| crystal | space group | expt. | method | remark | heat of formation [eV/atom] |
|---|---|---|---|---|---|
| Bi2YLuO6 | P3m1 | - | r²SCAN+rVV10 | doubtful: it includes the strain energy of another functional's geometry | -2.63 |
| magnetite (Fe3O4) | Fd-3m | formation enthalpy -1118.4 kJ/mol | PW91 | doubtful: it includes the strain energy of another functional's geometry | -1.31 |
| tetragonal LaGd3B24 | P4/mmm | - | PBE+U | - | -0.45 |
| fluorite-type NiSi2 | - | formation enthalpy -87.7 kJ/mol (thermochemical value of Oelsen and Samson-Himmelstjerna) | PBE | - | -0.34 |